First-principles data

[PET-OMat-S (machine-learned potential)] CaGe2O5 (P-1), -1% biaxial strain in the (100) plane: volume = 11.7 Å^3/atom; vs experiment: unstrained CaGe2O5 (P-1): volume 11.35 Å³/atom (diffraction)
[MACE-MPA-0 (machine-learned potential)] half-Heusler MnCoTe: frequency of the lowest Γ-point optical mode (negative values denote imaginary frequencies) = 170.9 cm^-1